Calculated properties

Q: What does r2SCAN meta-GGA give for orthorhombic Au2BiCs4P (space group Amm2, orthorhombic)?
A: The orientationally averaged effective hole mass (harmonic average) is 1.067 m₀.

Task: estimate the r2SCAN meta-GGA result for cubic AsAuBaCa (space group F-43m, cubic) (remark: without LO-TO splitting).
Answer: maximum zone-center phonon frequency (no LO-TO splitting) 134 1/cm

Task: estimate the PBEsol+DMFT result for trigonal Fe2Hf3MnSb6 (space group P-31m, trigonal).
Answer: highest long-lived on-site d-electron moment in the paramagnetic (PM) phase 1.256 μB, maximum equal-time d-shell moment 2.214 μB and quasiparticle mass enhancement 1.763

Task: estimate the DFT (PBEsol) result for monoclinic NiV4 (space group C2/m, monoclinic) (-1.5% (001) biaxial strain) (remark: without LO-TO splitting).
Answer: maximum zone-center phonon frequency (no LO-TO splitting) 297 1/cm

Task: estimate the PBEsol+SOC result for GaAl2PAs2 (space group I-4m2) (+3.6% biaxial strain in the (001) plane).
Answer: computed band gap 0.87 eV

Task: estimate the evGW0@PBEsol result for K4NiP2S8 (space group P-1).
Answer: computed direct gap Eg,dir 3.092 eV

Q: What does DFT (PBEsol) give for rhombohedral AlLa2O6Y (space group R-3, rhombohedral)?
A: The θD^el is 407.9 K.

Task: estimate the HSE06 hybrid DFT result for AgZn2GaS4 (space group I-42m).
Answer: me* 0.19 m₀

Q: What does HSE06+D3(BJ) give for triclinic SbSe4Y (space group P-1, triclinic) (at a pressure of 0.5 GPa) (remark: without LO-TO splitting)?
A: The maximum zone-center phonon frequency (no LO-TO splitting) is 290 1/cm.

Q: What does DFT (PBEsol) give for monoclinic AsIr2SbSe2 (space group P21, monoclinic) (-0.75% strain applied along the [001] axis)?
A: The lowest Γ-point phonon frequency excluding acoustic modes (imaginary reported as negative) is 105.3 1/cm, the orientationally averaged electronic relative permittivity εr,∞ is 17.92 and the direction-averaged n(0) is 4.234.

Task: estimate the HSE06+D3(BJ) result for trigonal S7Se3Sn3V2 (space group P3m1, trigonal).
Answer: formation enthalpy -0.69 eV atom⁻¹

Task: estimate the r2SCAN meta-GGA result for orthorhombic BiMoN3 (space group Cmcm, orthorhombic) ((001)-plane biaxial strain: -3%, cell clamped out of plane).
Answer: ΔE vs. the undeformed cell 23.49 meV per atom and average in-plane normal stress (+ tensile, − compressive) -9.681 GPa

Q: What does r2SCAN meta-GGA give for cubic Cl3Mg3P (space group Pm-3m, cubic)?
A: The B0 is 59 GPa.

Q: What does DFT (PBEsol) give for triclinic Al4S5Se (space group P1, triclinic)?
A: The longitudinal acoustic velocity (polycrystalline average) is 4.867 km/s, the transverse sound velocity vt of the polycrystalline aggregate is 2.937 km/s and the θD^el is 345.1 K.

Q: What does DFT (PBEsol) give for trigonal lithium aluminum diselenide (LiAlSe2) (space group P-3m1, trigonal) (cell parameters taken from LiAlS2)?
A: The computed band gap is 1.58 eV.
Measurements on unstrained LiAlSe2 (Pna21) find a band gap of 3.6 eV (powder, optical band gap).

Q: What does PET-OMat-S (machine-learned potential) give for monoclinic Cd3HgSTe3 (space group Pm, monoclinic)?
A: The lowest Γ-point phonon frequency excluding acoustic modes (imaginary reported as negative) is 20.31 1/cm.